Formula  Symmetry  System  Theory  Remark  Result  experiment
tetragonal LiInO2  -  -  r²SCAN+rVV10  -  calculated density 5.94 g cm⁻³; E_hull (compound itself excluded from the hull) -44 meV/atom; cohesive energy 4.49 eV per atom  -
LaScNi2C4  C2/m  -  r²SCAN  -  modulus of rigidity 86 GPa; Young's modulus (Y) 220 GPa  -
BaF2  Cmcm  -  GGA-PBE  -  V/N 19.0 Å3/atom  BaF2 (Fm-3m): volume = 19.86 Å³/atom (diffraction)
zinc-blende LiBr  -  -  r²SCAN+rVV10  -  magnetic moment 0.00 μB/atom  -
barium zinc antimonide BaZn2Sb2  Pnma, orthorhombic  -  HSE  -  calculated direct band gap 0.23 eV  -
CsBrCl2  Pa-3, cubic  -  HSE  -  calculated direct band gap 3.99 eV  -
silver oxide AgO  P2_1/c, monoclinic  -  HSE  -  E_f 0.10 eV per atom  formation enthalpy = -5.8 kcal/mol for Ag2O2, or -0.0629 eV/atom (298 K)
potassium tin chloride KSn2Cl5  I4/mcm, tetragonal  -  r²SCAN+rVV10  -  calculated density 3.50 g cm⁻³; E_hull (compound itself excluded from the hull) -16 meV/atom; cohesive energy 3.32 eV per atom  -
titanium tantalum vanadium carbide TiTa2VC4  I4/mmm, tetragonal  -  r²SCAN  -  highest magnetic moment on any atom 0.91 Bohr magnetons; magnetization 0.00 T; abs((N_↑ − N_↓)/(N_↑ + N_↓)) at E_F 0.0 %; magnetic energy difference ΔE = E_other − E_FM (lowest-energy other order) -53 meV per magnetic atom  -
SrZnBiH  P63mc  -  r²SCAN  -  magnetic moment 0.00 μB/atom  -
sodium silver zirconium fluoride NaAgZr2F11  P-1, triclinic  -  r²SCAN  the magnetic order is undecided  highest magnetic moment on any atom 0.62 Bohr magnetons; magnetization 0.05 T; magnetic energy difference ΔE = E_other − E_FM (lowest-energy other order) 0.0 meV per magnetic atom  -
Sr(ClO4)2  C2/m, monoclinic  -  r²SCAN  -  V/N 12.8 Å3/atom  Sr(ClO4)2 (Pbca): volume = 14.79 Å³/atom (298 K, diffraction)
cobalt manganese rhodium oxide CoMnRh2O6  R3, rhombohedral  -  r²SCAN+U  -  calculated density 6.73 g cm⁻³; E_hull (compound itself excluded from the hull) 49 meV/atom  -
ThXeO4F4  F-43m, cubic  -  r²SCAN+rVV10  -  E_f -1.29 eV per atom  -
spinel CdCr2Se4  -  -  r²SCAN  -  CBM spin splitting 0.09 eV  -
Hf-Cu-In compound HfCuIn  F-43m, cubic  -  GGA-PBE  -  V/N 20.0 Å3/atom  -
lutetium bismuth oxide LuBiO4  P-1, triclinic  -  r²SCAN  -  V/N 13.1 Å3/atom  -
Tm-Cu-Al compound TmCuAl  Cmcm, orthorhombic  -  r²SCAN  -  E_f -0.44 eV per atom  -
lutetium silver fluoride LuAgF4  P-1, triclinic  -  HSE  -  E_f -3.17 eV per atom  -
RbPF6  R-3, rhombohedral  -  a fit to the RPA's screening (on r²SCAN's bands)  -  inverse screening length μ 1.52 Å⁻¹  -
niobium platinum silicide NbPtSi  Pnma, orthorhombic  -  GGA-PBE  -  E_f -0.81 eV per atom  -
RbMn2As2H  I4mm  -  r²SCAN  -  E_f -0.49 eV per atom  -
PtTeBr  P4_2/mmc, tetragonal  -  r²SCAN+rVV10  -  calculated density 8.29 g cm⁻³; cohesive energy 3.80 eV per atom; D(E_F) 0.26 per eV per atom  -
Y-Fe-Ni compound Y3Fe7Ni2  R-3m, rhombohedral  -  r²SCAN  -  calculated density 6.93 g cm⁻³; E_hull (compound itself excluded from the hull) 78 meV/atom; cohesive energy 4.58 eV per atom; D(E_F) 0.51 per eV per atom  -
Ta2Os3Ir3  P63/mmc  -  r²SCAN  -  V/N 14.8 Å3/atom  -
β-Al2TiO5  Cmcm, orthorhombic  -  HSE  -  calculated band gap 4.75 eV  -
LuOF  P4/nmm, tetragonal  -  HSE  -  calculated direct band gap 6.37 eV  -
Cs2KNbSn5  Cmcm  -  GGA-PBE  -  calculated density 4.46 g cm⁻³; E_hull (compound itself excluded from the hull) 60 meV/atom; cohesive energy 2.99 eV per atom; D(E_F) 0.66 per eV per atom  -
AuCu3-type LuPt3  -  spin polarization neglected  r²SCAN  -  E_f -1.12 eV per atom  -
strontium osmium oxide SrOsO4  Pc, monoclinic  -  r²SCAN  -  largest altermagnetic splitting between spin-up and spin-down bands 0.17 eV; average AM spin splitting 0.034 eV; stabilization energy of the best altermagnetic state over the best non-altermagnetic state 2.1 meV per magnetic atom  -
double perovskite Tb2NiMnO6  -  -  r²SCAN+U  -  B_0 196 GPa  -
sodium manganese aluminum telluride NaMn2AlTe4  I-42m, tetragonal  -  r²SCAN+rVV10  -  V/N 32.1 Å3/atom  -